DFT results

Ge₂La₂Mn₂N (#12)
functional: r²SCAN
net moment: 0.00 μB/atom

IrAsSe (P213)
functional: r²SCAN
shear modulus: 111 GPa
Young's modulus: 272 GPa

silver tungsten selenide Ag₂WSe₄ (#121)
functional: DD-r2SCANH with spin-orbit coupling
excess of the least direct gap over the band gap by DD-r2SCANH: 0.32 eV

FeB (Cmcm), (010) surface, slab: large
functional: r²SCAN
adsorption energy of N by r2SCAN: -0.34 eV
adsorption energy of O by r2SCAN: -0.40 eV
adsorption energy of N less that of O by r2SCAN: 0.061 eV

SrCaZn (Pnma)
functional: r²SCAN
volume: 36.7 Å³/atom

yttrium mercury oxide Y₂HgO₄ (#12), (2 0 1) surface
functional: r²SCAN
surface energy: 0.70 J/m2

titanium germanide Ti₂Ge (#140), (0 0 1) surface, slab: large
functional: RPBE
adsorption energy of H by RPBE: -0.90 eV
adsorption energy of N by RPBE: -1.87 eV
adsorption energy of H less that of N by RPBE: 0.98 eV

Hg₄MnSeTe₄ (#82)
functional: GGA-PBEsol
volume: 32.1 Å³/atom

MgPTe₃ (#12)
functional: r2SCAN+rVV10
bulk modulus: 23 GPa

strontium gallium telluride SrGa₂Te₄ (#66)
functional: HSEsol
volume: 32.1 Å³/atom
experiment: volume 32.54 Å³/atom (diffraction)

yttrium hafnium boride YHf₂B₆ (#191), (10-10) surface
functional: r²SCAN
surface energy: 3.00 J/m2

tin vanadium telluride Sn₁₅VTe₁₆ (#229)
functional: r2SCAN+rVV10
volume: 31.2 Å³/atom